Calculated properties

HSE06 hybrid DFT predicts that NaBe₄P₃ [R-3m] has a theoretical minimum direct band gap of 2.817 eV.
r2SCAN+D3(BJ) gives Ti₂PtSe₆ [C2/m] (at 3 GPa) an a-axis length of 15.36 Å, a b of 3.562 Å, a c of 7.163 Å, a crystallographic density D_x of 6.752 g/cm3, a mean nearest-neighbour distance of 2.514 Å and a minimum distance from Se to its nearest neighbors of 2.502 Å.
DFT (PBEsol) predicts that LaCo [P63/mmc] (+0.5% biaxial strain in the (0001) plane) (remark: doubtful) has a magnetization M of 0.27 μ_B/atom.
DFT (PBEsol) predicts that PtCo₄Ni₃ [P3m1] has an elastic constant C13 of 134.6 GPa, an elastic constant C33 of 423.1 GPa, an elastic constant C44 of 81.99 GPa, a maximum atom-resolved spin moment of 1.723 μB, a ν (Hill average) of 0.305 and a longitudinal wave velocity of the polycrystalline aggregate of 5.831 km/s.
r2SCAN meta-GGA predicts that IrAg2Cu2Al5 [Cm] has a near-Fermi-level density of states (DOS, window half-width ≈ 0.2 eV) of 0.263 states/eV per atom.
r2SCAN meta-GGA gives CoCu [P3m1] a near-Fermi-level density of states (DOS, window half-width ≈ 0.2 eV) of 0.417 states/eV per atom, a Fermi velocity averaged over the Fermi surface of 6.080 10⁵ m/s, a spin polarization around the Fermi energy of -37.16 % and a maximum atom-resolved spin moment of 1.927 μB.
HSE06 hybrid DFT gives CsK2MnSe4 [I-42m] (spins 120° spiral) a maximum atom-resolved spin moment of 2.872 μB.
PET-MAD-S 1.6 (machine-learned potential) gives PtPd₇ [Cmmm] (+1.5% uniaxial strain along [001]) a volume of 15.0 A^3/atom.
r2SCAN meta-GGA predicts that Rb₂Ag₂ZrSe₄ [C222] (at 4 GPa) has a CBM effective mass of 0.53 m₀.
r2SCAN meta-GGA predicts that PtTaNbTe₆ [Cm] has a near-Fermi-level density of states (DOS, window half-width ≈ 0.2 eV) of 0.237 states/eV per atom.
r2SCAN meta-GGA predicts that Ba₂Pt₂Pd₂As₃ [I-4m2] has a volume of 22.1 A^3/atom.
HSE06+D3 predicts that C5FeO5 [C2/c] (at 0.5 GPa) has a first-shell Fe bond distance (max.) of 1.797 Å and a relative volume change of -4.842 %.
DFT-LDA gives C₅H₇Br₂N₅ [Pnma] (remark: doubtful) a directionally averaged hole effective mass (harmonic mean) of 3.234 m₀.
PET-OMat-S (machine-learned potential) predicts that SrCoGaO₆ [P-31c] has a polycrystalline shear wave velocity of 2.627 km/s and a Debye temperature derived from elastic moduli of 370.6 K.
r2SCAN meta-GGA gives NbSn₂ [Fddd] (+1.6% biaxial strain in the (001) plane) a volume of 23.0 A^3/atom. In experiments on unstrained NbSn2 (Fddd), the volume is 22.12 Å³/atom (diffraction).
DFT (PBEsol) predicts that ZrTi₂NiSi₄ [Pm] (-1.2% biaxial strain in the (001) plane) has a volume of 15.0 A^3/atom.
rigid-ion Morse (force field) gives BaZnGe₂O₆ [R-3] a bulk modulus B_0 of 92 GPa.
r2SCAN meta-GGA gives bcc Nb (-3% uniaxial strain along [001]) a theoretical energy band gap of 0.00 eV. In experiments on unstrained Nb (Im-3m), the band gap is 0 eV (a metal, no gap).
PBEsol+DMFT gives Fe₂Si [P-3m1] (+1.6% uniaxial strain along [0001]) a largest persistent d-electron local moment in the paramagnet of 2.310 μB and a maximum instantaneous local moment of a d shell of 2.579 μB.
r2SCAN meta-GGA predicts that Y₂Cr₂C₃ [C2/m] has an enthalpy of formation of -0.40 eV/atom.
DFT (PBEsol) predicts that Au₂CO₃ [P2₁/m] has a CBM effective mass of 0.91 m₀.
mBEEF gives LaYIn₂O₆ [P4/mmm] a volume of 14.0 A^3/atom.
rigid-ion Morse (force field) gives ZnAl₂O₄ [Cmcm] a volume of 8.4 A^3/atom. Experiment gives ZnAl2O4 (Fd-3m) a volume of 9.44 Å³/atom (diffraction).
HSE06 hybrid DFT predicts that AlAuB₄ [P6/mmm] (at 6 GPa) has a theoretical energy band gap of 0.00 eV.
GAM predicts that K₂NiPbO₄ [P2/m] (spins alternating (100) planes) has a magnetization M of 0.00 μ_B/atom.
DFT (PBEsol) predicts that Sn₅Ge₁₀Pb [P3m1] has a near-Fermi-level density of states (DOS, window half-width ≈ 0.4 eV) of 0.141 states/eV per atom.
PBEsol+DMFT predicts that Mn₆S₄SeTe [Cm] (+1.5% uniaxial strain along [001]) (remark: not the ground state) has a largest persistent d-electron local moment in the paramagnet of 4.827 μB and a maximum instantaneous local moment of a d shell of 4.845 μB.
DFT (PBEsol) predicts that Na2YSbO4 [P2/m] has a volume of 13.9 A^3/atom.
DFT (PBEsol) predicts that ZrNb2Si2C5 [P3m1] (P3m1 order with 30% unlike pairs) has a theoretical energy band gap of 0.00 eV.
SevenNet-0 (machine-learned potential) predicts that Co₃IrGe₄ [C2/m] has a Voigt–Reuss–Hill shear modulus of 29.91 GPa, an aggregate Young's modulus Y (VRH) of 82.72 GPa, a ν (Hill average) of 0.383, a longitudinal wave velocity of the polycrystalline aggregate of 4.010 km/s, a polycrystalline shear wave velocity of 1.747 km/s and a Debye temperature derived from elastic moduli of 243.9 K.
HSE06 hybrid DFT gives CsSbSeTe [R3m] a theoretical minimum direct band gap of 1.859 eV.
r2SCAN meta-GGA gives Sn₃SSeTe [C2] (C2 order with 71% unlike pairs) a crystallographic density D_x of 5.686 g/cm3, a mean nearest-neighbour distance of 2.812 Å, an a-axis length of 7.396 Å, a b of 13.44 Å, a c of 7.475 Å and a conventional unit-cell parameter β of 110.8 °.